Calculated properties

[DFT (r2SCAN)] PtCuIn₄ intermetallic (space group I422): energy of formation = -0.27 eV/atom
[DFT (r2SCAN)] CoPt₄Ni intermetallic (space group P4/mmm): energy of formation = -0.14 eV/atom
[DFT-LDA] CaAlSnGe₂ (calcium aluminum tin germanide) (space group Cm) (remark: doubtful: it includes the strain energy of another functional's geometry): energy of mixing from CaAl2Ge2 and CaSn2Ge2 in the P-3m1 structure = 66.67 meV/atom
[r2SCAN+D3(BJ)-ATM] TiTaCu₄ intermetallic (space group Immm): volume = 13.0 Å³/atom
[PET-OMAD-S (machine-learned potential)] CdBeSe2 (space group I-42d) (remark: without LO-TO splitting): top optical phonon = 497 cm-1
[DFT (PBEsol)] LiTl₄Br₃I₂ (space group C2/m): bulk modulus = 14 GPa
[DFT (PBEsol)] cubic TaC, sheared by +0.75% between the [001] and [110] axes: electron-phonon coupling constant λ = 0.767, electrons' mean free path at 300 K = 4.713 nm; vs measured: unstrained TaC (rock salt, Fm-3m): electron–phonon coupling constant 0.65 (powder, by McMillan's formula, specific heat and Tc with McMillan formula)
[WC] KLiTa2O6 (space group Pmm2): calculated band gap = 2.10 eV
[PET-OMat-S (machine-learned potential)] ordered InAl₀.₅Ga₀.₅BN₃ (space group P1): energy of formation = -0.54 eV/atom
[MVS] NaScGeBr3Cl3 (space group P1) (remark: doubtful): mean electron mass = 7.12 m_e
[AK13] MgHgS2 (space group Pmc21): hole mass (harmonic mean over directions) = 0.920 m_e
[DFT (PBEsol)] CaS₂ (calcium sulfide) (space group I4/mcm): volume = 20.1 Å³/atom
[optB86b-vdW] Hf₂SnPtSe₈ (hafnium tin platinum selenide) (space group P3m1) (remark: doubtful: it includes the strain energy of another functional's geometry): energy of formation = -0.85 eV/atom
[DFT (r2SCAN)] Fr₂RbBiH₅F (space group I4mm) (remark: doubtful: the cell and its end members may not have kept one structure): energy of mixing from Fr2RbBiF6 and Fr2RbBiH6 in the Fm-3m structure = -14.32 meV/atom
[hybrid DFT (HSE06)] ordered Ta₀.₅Nb₀.₅W₄Mo (space group P-1): density of states within about 0.4 eV of the Fermi level = 0.308 states/eV per atom
[SevenNet-l3i5+D3(BJ) (machine-learned potential)] Cu₂GaBTe₄ (space group I-4), uniaxial [100] strain of +1%, laterally clamped: energy relative to the unstrained cell = 0.544 meV/atom, uniaxial stress, positive in tension = 0.735 GPa
[DFT (r2SCAN)] Pt₂CuAl₂ intermetallic (space group P3m1): volume = 15.6 Å³/atom
[DFT (PBEsol)] Sn₂Ta₂O₇ (tin tantalum oxide) (space group C2/m): mean electronic relative permittivity = 6.449, long-wavelength refractive index (mean over directions) = 2.539
[DFT-LDA] SrZnGa2Sn (space group Imm2): density of states within about 0.2 eV of the Fermi level = 0.198 states/eV per atom
[SevenNet-0 (machine-learned potential)] Pb₃Sn₃Se₂Te₄ (space group C2/m), +3% (010) biaxial strain, out-of-plane dimension fixed: energy relative to the unstrained cell = 15.55 meV/atom, mean in-plane stress, positive in tension = 2.279 GPa
[hybrid DFT (HSE06)] ordered Fe₂As₀.₅P₀.₅ (space group Imma) (remark: not the ground state; doubtful: the cell isn't fully relaxed): energy of formation = -0.17 eV/atom
[rVV10] Zr₃S₂Se₄ (space group P-3m1): lowest optical phonon at the zone centre (negative if imaginary) = 21.58 cm⁻¹
[DFT (r2SCAN)] MgTl₂Se₄ (magnesium thallium selenide) (space group P-42m): mean electron mass = 0.10 m_e
[hybrid DFT (HSE06)] ordered Hg₀.₂₅Mg₀.₅Zn₀.₂₅Se₀.₂₅Te₀.₇₅ (space group Amm2): calculated smallest direct gap = 1.317 eV